1. BaSrTi2O6 (space group P4/mmm), +2.4% uniaxial strain along [100]: PET-OMAD-S (machine-learned potential) strain energy 5.907 meV per atom, stress along the uniaxial loading direction (positive for tension) 6.423 GPa
2. Pt5RuGe2Si (space group Pm), +1% biaxial strain in the (100) plane: DFT (PBE) DOS near EF (about ±0.2 eV) 0.525 states/eV per atom, strain energy 0.976 meV per atom, half-trace of the in-plane stress tensor (compression negative) 1.171 GPa
3. CrAlO₃ (space group R3c): PBE+U average volume per atom 9.5 Å3/atom
4. SnTiSr₂O₆ (space group P4/mmm), strained +2.25% in shear between [110] and [001]: PET-OMat-S (machine-learned potential) strain energy 1.871 meV per atom, shearing stress 2.033 GPa
5. rhombohedral FeBiO₃ (space group R3c), -0.75% isotropic strain within the (0001) plane: DFT (PBEsol) net magnetic moment μ 0.00 Bohr magnetons per atom; vs experiment: FeBiO3 (perovskite): saturation moment per atom 0.01 μB (in a saturating field, 5 K, weak ferromagnetism of canted antiferromagnet, epitaxial film, SQUID magnetometry)
6. WMg₆SeO₁₂ (space group R3̄): r2SCAN meta-GGA (remark: doubtful) reciprocal of the direction-averaged inverse hole effective mass 5.613 m_e
7. SnIn₃Au₂ (space group R3m), [11̄00] axis strained uniaxially by +0.5%: PBE+D3(BJ) DOS near EF (about ±0.2 eV) 0.356 states/eV per atom
8. Si₄GeC₃ (space group P4̄3m), under biaxial strain of -3% in the (001) plane, other dimensions fixed: DFT (PBE) calculated energy band gap 0.00 eV
9. Si₂CGe (space group R3m): DFT (PBEsol) DOS near EF (about ±0.2 eV) 0.185 states/eV per atom
10. FeCo (space group Cmmm): DFT (PBEsol) (remark: doubtful) net magnetic moment μ 2.13 Bohr magnetons per atom; vs experiment: FeCo (CsCl type (B2), Pm-3m): saturation moment per atom 2.35 μB (atomically ordered)
11. Al₈WTi₃ (space group Amm2): r2SCAN meta-GGA ΔHf -0.36 eV/atom
12. tetradymite-type Sb₂SeTe₂, +1.5% isotropic strain within the (0001) plane: PBE+D3(BJ) (remark: without LO-TO splitting) highest phonon wavenumber at q = 0 (without LO–TO splitting) 175 cm-1; vs experiment: unstrained Sb2SeTe2 (rhombohedral tetradymite-type, R-3m): highest zone-centre phonon 168 cm⁻¹ (300 K, polarised micro-Raman)
13. Pt₉Re (space group P6̄m2): WC DOS near EF (about ±0.2 eV) 1.471 states/eV per atom
14. Zn₃NiRb₂F₁₀ (space group P1̄): PBE+U ΔHf -2.64 eV/atom
15. NaInRe2O8 (space group I-4): HSE06 hybrid DFT calculated Eg^dir 2.623 eV
16. MoP (space group P-6m2), +2.4% biaxial strain in the (0001) plane: DFT (PBEsol) ε⊥ (normal to the (0001) plane) -1.459 %
17. Mn₁₇Lu₂C₃ (space group R3̄m): DFT (PBE) average volume per atom 11.8 Å3/atom
18. GaBSb₂ (space group P3m1): PET-OMat-S (machine-learned potential) (remark: without LO-TO splitting) highest phonon wavenumber at q = 0 (without LO–TO splitting) 505 cm-1
19. HfAl₂BaO₆ (space group P4/mmm), 7.5 GPa: revTPSS electron effective mass 0.50 m_e
20. MoWS₂Te₂ (space group P6̄m2), 6 GPa: DFT (PBEsol) (remark: doubtful: the gap is so narrow that the bands may be crossed or inverted) calculated Eg^dir 0.604 eV
21. PdNa₂C₂ (space group P3̄m1), under biaxial strain of +2% in the (0001) plane, other dimensions fixed: DFT (PBEsol) average nearest-neighbor distance 1.973 Å, minimum first-shell coordination distance d_min of Pd 1.970 Å, maximum first-shell Pd–neighbour separation r_max 1.970 Å
22. AlInP₂ (space group P4̄m2), +0.5% isotropic strain within the (001) plane: GW (G₀W₀@PBE) calculated energy band gap 2.26 eV; vs experiment: In0.5Al0.5P (zincblende random alloy, F-43m): smallest direct gap 2.6 eV (film, low-temperature optical absorption)
23. YMn2O4 (space group C2/c), +2% biaxial strain in the (001) plane, other dimensions held: DFT (PBE) (remark: not the ground state) electron effective mass 1.12 m_e
24. MoSe2, sheet: DFT-LDA average in-plane Young's modulus Y2D 118.8 N/m